LaRuNAs in P4/nmm | r2SCAN+D3(BJ)-ATM | DOS near EF (about ±0.4 eV): 0.389 states/eV per atom
lithium hexahydridoplatinate(IV) (Li2PtH6) in Fm-3m, substitutional iron on the platinum site, substituted fraction x = 1/8 | AM05 | net magnetic moment of the simulation cell (spin only): 2 μB | highest spin magnetic moment among all atomic sites: 1.929 μB
MgHgSe2 in I-42d, (110) surface, 10.6 Å film | HSE06 | average nearest-neighbor distance ⟨dNN⟩: 2.560 Å | distance between the top and bottom atomic planes of the slab: 9.004 Å | smallest interatomic separation: 2.509 Å
AcScO3 in Imma, neutral Ac-on-Sc antisite, 30-atom cell | HSE06 | average outward displacement of the defect's nearest neighbors: 0.221 Å | largest displacement magnitude among host-lattice atoms: 0.383 Å
full-Heusler Co2FeSi | LDA | DOS near EF (about ±0.4 eV): 1.231 states/eV per atom | spin polarization P close to the Fermi level: -65.35 % | highest spin magnetic moment among all atomic sites: 2.606 μB [lab value: ordered moment 2.6 μB (L2_1 full Heusler, for Fe, 300 K, XMCD at L2)]
TiPd3Zn2 in P4/mmm, (110) surface, 8.1 Å film | PBEsol+DMFT | theoretical energy gap: 0.00 eV
SrH2O2 in Pnma, substitutional lead on the strontium site, substituted fraction x = 1/8 | PBEsol | theoretical widest DOS gap near the Fermi level EF: 3.821 eV | theoretical energy of the lowest unoccupied state relative to the highest occupied state: 3.821 eV
gallium monoxide (GaO) in P4_12_12, (001) surface, film 13.5 angstroms in thickness | r2SCAN+SOC | E_surf: 1.76 J m⁻²
rhombohedral bismuth selenide, substitutional scandium on the bismuth site, Sc doping level: 12.5% | HSE06 | theoretical widest DOS gap near the Fermi level EF: 1.289 eV | theoretical energy of the lowest unoccupied state relative to the highest occupied state: 1.289 eV [lab value: undoped Bi2Se3 (rhombohedral, R-3m): band gap 0.3 eV (single crystal)]
La2Ru2GeSi in P4mm | PBEsol+DMFT | largest screened d-shell local moment in the paramagnetic phase: 0.066 μB | largest instantaneous d-shell moment m_inst: 1.464 μB | m*/m_band: 1.046
Sc5Sn3 in P6_3/mcm, neutral missing scandium atom (15-fold site), 32-atom host supercell, Sn-rich regime | PBEsol | formation energy: 1.81 eV
Ni3Zn3Ga in R-3m, substitutional silicon on the gallium site, substituted fraction x = 1/4 | r2SCAN | substitution energy E_sub: -0.05 eV
wurtz-stannite Ag2CdGeS4, substitutional molybdenum on the silver site, substituted fraction x = 1/8 | PBEsol+DMFT | largest screened d-shell local moment in the paramagnetic phase: 0.823 μB | largest instantaneous d-shell moment m_inst: 1.713 μB
ilmenite-type zinc metatitanate in R-3, substitutional arsenic on the titanium site, substituted fraction x = 1/8 | HSE06 | substitution energy E_sub: 7.56 eV
LaYSc6 in P-6m2 | HLE17 | DOS near EF (about ±0.4 eV): 1.986 states/eV per atom
ordered Sn2.5Si0.5N4 in Pm | PBEsol+D3(BJ) | conduction-band effective mass: 0.17 m_0
BaH2TeO2F4 in Pmn21 | r2SCAN | V/N: 13.6 A^3/atom
BaSrZn6In in P3m1 | r2SCAN+SOC (remark: doubtful: the cell and its end members may not have kept one structure) | mixing energy relative to Sr2Zn6In and Ba2Zn6In in the P-3m1 structure: 5.559 meV/atom
orthorhombic SrCuO2 | HSE06 | DOS near EF (about ±0.2 eV): 0.127 states/eV per atom
Ca3Ga2O6 in I4/mmm, (101) surface, film 7.4 angstroms in thickness | PBEsol | electron affinity χ: 3.47 eV
Mg3Pd, (11-20) film, about 12 Å thick, with Cd for the outermost Mg | HSE06 | DOS near EF (about ±0.2 eV): 0.423 states/eV per atom
CN, (010) film, about 11 Å thick | HISS | theoretical energy gap: 0.00 eV
W2V2S5Te3 in P3m1, substitutional niobium on the tungsten site (next to 6 Te), substituted fraction x = 1/6 | PBEsol+DMFT | largest screened d-shell local moment in the paramagnetic phase: 0.609 μB | largest instantaneous d-shell moment m_inst: 1.909 μB
Fe2Ni in Pnma | EAM (force field) (remark: doubtful: it relaxed to a cell whose proportions differ from the given one's by over 8%) | bulk modulus K: 213 GPa [lab value: Fe2Ni (alloy, Fm-3m): bulk modulus 101.6 GPa (298 K, adiabatic)]
YRe4Si2 in P4_2/mnm, substitutional germanium on the silicon site, substituted fraction x = 1/8 | PBEsol | DOS near EF (about ±0.4 eV): 0.487 states/eV per atom
Pt3TeSSe4 in P3m1, neutral Te-on-Se antisite (site 4 of 4), 36-atom cell | vdW-DF-cx | DOS near EF (about ±0.4 eV): 0.284 states/eV per atom
Pt4Pd3Sb in I4/mmm, (100) surface, film 4.0 angstroms in thickness | HSE06 (remark: doubtful: it includes the strain energy of another functional's geometry) | E_surf: 1.58 J m⁻²
BeZn2S3 in Imm2, (010) surface, film 5.5 angstroms in thickness | r2SCAN+D3(BJ)-ATM | E_surf: 0.77 J m⁻²
Ba3Mg3Au6Zn2Cd in C2 | SevenNet-l3i5 (machine-learned potential) | formation energy: -0.58 eV/atom
Rb2NaZrOF5 in I4mm, (100) surface, film 9.2 angstroms in thickness | r2SCAN | average nearest-neighbor distance ⟨dNN⟩: 2.226 Å | distance between the top and bottom atomic planes of the slab: 8.747 Å | smallest interatomic separation: 1.860 Å
Zn2SnGeAs4 in I-4 | r2SCAN | shear sound speed (polycrystalline): 2.711 km s⁻¹ | θD^el: 311.6 K
ScPd4Au5 in P-1, (001) surface, film 18.2 angstroms in thickness | HSE06 (remark: doubtful: it includes the strain energy of another functional's geometry) | E_surf: 1.20 J m⁻²